DFT results

We ran GFN1-xTB (tight binding) on Al5PAs4 in I-4m2 and found that its volume is 21.6 A^3/atom.
When Gd2Pd2Bi in P4/mbm is calculated with PBE+U, the volume is 23.8 A^3/atom.
When Cs2SnI6 in Fm-3m (-0.75% uniaxial strain along [111]) is calculated with PET-OMat-S (machine-learned potential), the volume is 48.6 A^3/atom. In the lab, unstrained Cs2SnI6 (Fm-3m) shows a volume of 43.67 Å³/atom (293 K, diffraction).
We ran GFN1-xTB (tight binding) on SnSi7Ge8 in P-4m2 (external pressure of 6 GPa) and found that its volume is 22.1 A^3/atom.
When InSc3O6 in R3 (+1% (0001) biaxial strain) is calculated with DFT (PBEsol), the volume is 12.0 A^3/atom.
We ran SevenNet-l3i5 (machine-learned potential) on GeSe2O6 in P21/c and found that its volume is 14.0 A^3/atom.
When SnSiO4 in P21 is calculated with MACE-MPA-0 (machine-learned potential), the volume is 17.9 A^3/atom.
We ran DFT (PBE) on CuMnO2 in P-1 (external pressure of 3 GPa) and found that its volume is 11.5 A^3/atom. When CuMnO2 (C2/m) at ambient pressure is measured, the volume is 11.38 Å³/atom (diffraction).
We ran DFT (PBE) on CoAgCu2 in P4/mmm (external pressure of 7.5 GPa) and found that its volume is 12.6 A^3/atom.
When Hg2STe in P-4m2 (+0.5% (001) biaxial strain) is calculated with DFT (PBE), the volume is 31.9 A^3/atom.
We ran DFT (PBEsol) on Hf3AuZn2 in P-3m1 and found that its volume is 18.1 A^3/atom.
We ran GFN1-xTB (tight binding) on PbSi4C3Ge2 in I-4m2 and found that its volume is 16.3 A^3/atom.
We ran PBE+D3(BJ) on BaMg2Bi2 in P-3m1 (-1.5% (0001) biaxial strain) and found that its volume is 32.7 A^3/atom. When unstrained BaMg2Bi2 (P-3m1) is measured, the volume is 33.63 Å³/atom (diffraction).
We ran AM05 on Pb2SbTaO6 in Amm2 and found that its volume is 16.1 A^3/atom.
We ran SevenNet-l3i5 (machine-learned potential) on KAuF4 in I4/mcm and found that its volume is 18.4 A^3/atom. In the lab, it shows a volume of 17.01 Å³/atom (diffraction).
We ran r2SCAN meta-GGA on Ag2CuSn in Pmm2 (uniaxially strained by -1% along [001]) and found that its volume is 17.3 A^3/atom.
When Mo3ReS8 in P-6m2 (+2.4% (0001) biaxial strain) is calculated with GFN1-xTB (tight binding) (remark: doubtful: it relaxed to a cell whose proportions differ from the given one's by over 8%), the volume is 18.5 A^3/atom.
We ran PBE+D3(BJ) on Sb4Se3Te3 in Pm (uniaxially strained by -2% along [100]) and found that its volume is 29.1 A^3/atom.
When TaWCN in Pmm2 is calculated with SevenNet-0 (machine-learned potential), the volume is 11.0 A^3/atom.
When Bi2SbGaTe6 in Cm (+0.75% (100) biaxial strain) is calculated with rev-vdW-DF2, the volume is 32.7 A^3/atom.
When ScNi6AsP3 in P-6m2 is calculated with DFT (PBE), the volume is 12.6 A^3/atom.
We ran DFT (PBEsol) on CsCl-type RbI in Pm-3m and found that its volume is 41.2 A^3/atom. When RbI (Fm-3m) is measured, the volume is 49.21 Å³/atom (diffraction).
When 2H-CuGaO2 (-0.5% (0001) biaxial strain) is calculated with WC, the volume is 10.9 A^3/atom. Measurements on unstrained CuGaO2 (R-3m) find a volume of 11.32 Å³/atom (diffraction).
We ran PET-OMat-S (machine-learned potential) on Pb2ZrTiO6 in I4/m (+1% (110) biaxial strain) and found that its volume is 13.6 A^3/atom.
When In5PAs2Sb2 in R3m (external pressure of 0.5 GPa) is calculated with PBE+D3(BJ), the volume is 30.5 A^3/atom.
When TaMoSe3Te in P3m1 is calculated with rVV10, the volume is 23.3 A^3/atom.
When NaSi2N3 in Cmc21 (-1.6% uniaxial strain along [010]) is calculated with DFT (PBEsol), the volume is 10.5 A^3/atom. When unstrained NaSi2N3 (Cmc21) is measured, the volume is 10.59 Å³/atom (293 K, diffraction).
When Ga2AlInO6 in R3 (external pressure of 2 GPa) is calculated with DFT (PBEsol), the volume is 10.0 A^3/atom.
When YCo3B4O12 in R32 is calculated with PBE+U, the volume is 9.2 A^3/atom.
We ran GFN1-xTB (tight binding) on NbMo2WS8 in Imm2 and found that its volume is 17.1 A^3/atom.
When Al5NP4 in Imm2 (uniaxially strained by +1.6% along [010]) is calculated with PBE+D3, the volume is 18.4 A^3/atom.
We ran SevenNet-0 (machine-learned potential) on Rb3Bi2 in C2/c and found that its volume is 48.1 A^3/atom.